Task: estimate the r2SCAN result for a randomly mixed alloy of Sc0.5Mg0.5Pd3 (space group Pm-3m).
Answer: mean atomic volume 15.5 Å³ per atom

Q: What does r2SCAN+rVV10 give for Mg2SCl2 (space group P-3m1)?
A: The mean atomic volume is 20.3 Å³ per atom.

Q: What does r2SCAN give for alpha-FeP4 (space group P21/c)?
A: The mean atomic volume is 14.4 Å³ per atom.
In the lab, FeP4 (C2221) shows a volume of 14.13 Å³/atom (diffraction).

Task: estimate the r2SCAN+U result for a randomly mixed alloy of Sr2Cr0.5Al0.5TaO6 (space group Fm-3m) (remark: The cell didn't keep the structure that is given, since the atoms of one kind of site moved 0.14 Å together, so its values are those of a distorted form).
Answer: mean atomic volume 12.0 Å³ per atom

Task: estimate the r2SCAN+rVV10 result for a random alloy of CdTe0.257S0.743 (space group F-43m).
Answer: mean atomic volume 27.2 Å³ per atom

Q: What does r2SCAN+rVV10 give for a randomly mixed alloy of PbTeSe (Se fraction 0.257) (space group Fm-3m)?
A: The mean atomic volume is 32.8 Å³ per atom.

Q: What does r2SCAN give for BeGeN2 (space group Pna2_1)?
A: The mean atomic volume is 9.2 Å³ per atom.

Q: What does r2SCAN give for sodium silver bismuth phosphide (Na4Ag2BiP) (space group Amm2)?
A: The mean atomic volume is 24.5 Å³ per atom.

Task: estimate the r2SCAN result for cubic PbZrO3 (space group Pm-3m).
Answer: mean atomic volume 14.4 Å³ per atom
As measured, PbZrO3 (Pbam) has a volume of 14.25 Å³/atom (300 K, diffraction).

Task: estimate the r2SCAN+rVV10 result for a randomly mixed alloy of MgTeSe (Se fraction 0.104) (space group P6_3mc).
Answer: mean atomic volume 32.6 Å³ per atom

Task: estimate the r2SCAN+U result for a randomly mixed alloy of V0.75Sn0.25O2 (space group Pmma) (remark: The cell didn't keep the structure that is given, since the atoms of one kind of site moved 0.18 Å together, so its values are those of a distorted form).
Answer: mean atomic volume 10.4 Å³ per atom

Task: estimate the r2SCAN+U result for a randomly mixed alloy of (Ni0.75Zn0.25)2P2O7 (space group C2/m).
Answer: mean atomic volume 10.8 Å³ per atom

Q: What does r2SCAN+rVV10 give for Ce2SiI2 (space group P-3m1)?
A: The mean atomic volume is 36.1 Å³ per atom.

Q: What does r2SCAN give for a randomly mixed alloy of Lu2Ru0.5Sn1.5O7 (space group Fd-3m)?
A: The mean atomic volume is 12.2 Å³ per atom.

Task: estimate the r2SCAN+rVV10 result for Ni3P2S8 (space group P-3m1).
Answer: mean atomic volume 20.8 Å³ per atom

Task: estimate the r2SCAN result for yttrium cobalt phosphide (Y2Co12P7) (space group P-6).
Answer: mean atomic volume 11.9 Å³ per atom